Calculated properties

AlIr [P4/mmm] by PET-OMat-S (machine-learned potential) => E$_{form}$ -0.95 eV atom⁻¹ [lab value: AlIr (Pm-3m): formation enthalpy -185.5 kJ/mol (powder, direct synthesis calorimetry)]
Rb$_2$TeBr$_3$Cl$_3$ [Cm] by r2SCAN meta-GGA => E$_{form}$ -1.39 eV atom⁻¹
Bi$_3$Sn$_2$Ag [Cc] by r2SCAN+rVV10 => E$_{form}$ 0.17 eV atom⁻¹
BiScS$_2$ [P1] by rev-vdW-DF2 => E$_{form}$ -1.39 eV atom⁻¹
Sn5SSe3Te [R3m] by r2SCAN meta-GGA => E$_{form}$ -0.38 eV atom⁻¹
Ni$_3$CoTa$_2$ [R-3m] by DFT-LDA => E$_{form}$ -0.28 eV atom⁻¹
RhTi$_4$ [R-3m] by vdW-DF-C09 (remark: doubtful: it includes the strain energy of another functional's geometry) => E$_{form}$ -0.38 eV atom⁻¹
ZnCo$_2$HfGe$_2$ [P-3m1] by vdW-DF2 => E$_{form}$ -0.11 eV atom⁻¹
AlPtCuMg [F-43m] by r2SCAN+SOC (remark: doubtful: it includes the strain energy of another functional's geometry) => E$_{form}$ -0.64 eV atom⁻¹
Ni$_3$Mo$_4$ [P6/mmm] by BLYP (remark: doubtful: it includes the strain energy of another functional's geometry) => E$_{form}$ 0.07 eV atom⁻¹
SnCa$_2$GeSe$_4$ [P2/m] by GGA-PBEsol => E$_{form}$ -1.13 eV atom⁻¹
Zr$_2$SiSb$_3$ [P-4m2] by r2SCAN meta-GGA => E$_{form}$ -0.64 eV atom⁻¹
ZrHfCS [R3m] by vdW-DF-cx => E$_{form}$ -1.53 eV atom⁻¹
NbSe$_2$ [P6$_3$/mmc] by rVV10 => E$_{form}$ -0.79 eV atom⁻¹
α-Ti$_3$C$_2$Al by PET-OMAD-S (machine-learned potential) => E$_{form}$ -0.84 eV atom⁻¹
Ni$_3$Ti$_2$ [C2/m] by WC (remark: doubtful: it includes the strain energy of another functional's geometry) => E$_{form}$ -0.39 eV atom⁻¹
In$_2$GeSb$_2$Te$_7$ [P-3m1] by r2SCAN meta-GGA (remark: doubtful: it includes the strain energy of another functional's geometry) => E$_{form}$ -0.21 eV atom⁻¹
Li$_2$KF$_3$ [Immm] by AM05 => E$_{form}$ -3.03 eV atom⁻¹
GaAlAg$_2$O$_4$ [P-3m1], 1/1 superlattice by DFT-LDA (remark: doubtful: it includes the strain energy of another functional's geometry) => E$_{form}$ -1.86 eV atom⁻¹
Zn$_4$HfY [P4/mmm] by PET-OMAD-S (machine-learned potential) => E$_{form}$ -0.20 eV atom⁻¹
SnLiNaF$_6$ [P312] by r2SCAN meta-GGA => E$_{form}$ -2.95 eV atom⁻¹
Bi₂Au₃KRb₂ [R3̄m] by r2SCAN meta-GGA => E$_{form}$ -0.43 eV atom⁻¹
Cd$_2$PbSnSeTe$_3$ [Pm] by HSE06 hybrid DFT => E$_{form}$ -0.45 eV atom⁻¹
Zn$_3$HgSeTe$_2$S [Pm] by PET-OMat-S (machine-learned potential) => E$_{form}$ -0.47 eV atom⁻¹
SnInAu$_2$ [R3m] by DFT-LDA (remark: doubtful: it includes the strain energy of another functional's geometry) => E$_{form}$ -0.12 eV atom⁻¹
TiV$_2$SiC$_4$ [P3m1] by PET-OMAD-S (machine-learned potential) => E$_{form}$ 0.01 eV atom⁻¹
In$_4$As$_3$Bi [P-43m] by LAK => E$_{form}$ -0.34 eV atom⁻¹
Mg$_2$La$_4$SrBaO$_{10}$ [I422] by r2SCAN meta-GGA => E$_{form}$ -3.29 eV atom⁻¹
CaB$_2$SiO$_6$ [R-3] by TM => E$_{form}$ -2.76 eV atom⁻¹
Hf5Ni [P4/mmm] by MACE-MPA-0 (machine-learned potential) => E$_{form}$ -0.12 eV atom⁻¹
PdSr$_2$ [Fm-3m] by r2SCAN meta-GGA => E$_{form}$ -0.43 eV atom⁻¹
SnAg$_3$ [P6$_3$/mmc] by r2SCAN+rVV10 => E$_{form}$ 0.00 eV atom⁻¹ [lab value: SnAg3 (ε, Pmmn): formation enthalpy -16.7 kJ/mol, or -0.0433 eV/atom (298 K, nominal composition Ag0.744Sn0.256, tin solution calorimetry)]